Calculated properties

[PBEsol] D019 Co3Mo, under biaxial strain of +1% in the (0001) plane: atomic volume = 11.2 Å³ per atom; vs lab value: unstrained Co3Mo (P63/mmc): volume = 11.69 Å³/atom (diffraction)
[PBEsol] AuAg2K3As2 (No. 12), under biaxial strain of +2.4% in the (001) plane: atomic volume = 27.6 Å³ per atom
[TM] LuIrAl (P-62m): atomic volume = 18.0 Å³ per atom
[PET-OMat-S (machine-learned potential)] PdCo (No. 51), under 20 GPa: atomic volume = 11.9 Å³ per atom
[PBEsol] zirconium monotelluride (No. 186): atomic volume = 27.1 Å³ per atom; vs lab value: ZrTe (P-6m2): volume = 23.68 Å³/atom (diffraction)
[PBEsol] PbFeTeO6 (No. 163): atomic volume = 13.3 Å³ per atom
[PET-OMat-S+D3(BJ) (machine-learned potential)] C4H5F3O3 (No. 2), under 3 GPa: atomic volume = 8.5 Å³ per atom; vs lab value: C4H5F3O3 (P-1) at ambient pressure: volume = 9.98 Å³/atom (100 K, diffraction)
[r2SCAN] GaBSi4As2 (No. 82): atomic volume = 18.7 Å³ per atom
[PET-OMAD-S (machine-learned potential)] Zn6S5Se (No. 160): atomic volume = 19.7 Å³ per atom
[HSE06] hexagonal uranium disilicide (remark: doubtful): atomic volume = 18.3 Å³ per atom; vs lab value: volume = 20.08 Å³/atom (diffraction)
[PBEsol] Hg2Zn3S2Se3 (Imm2): atomic volume = 23.4 Å³ per atom
[HSE03] Ta3HfSiC2 (No. 63): atomic volume = 13.8 Å³ per atom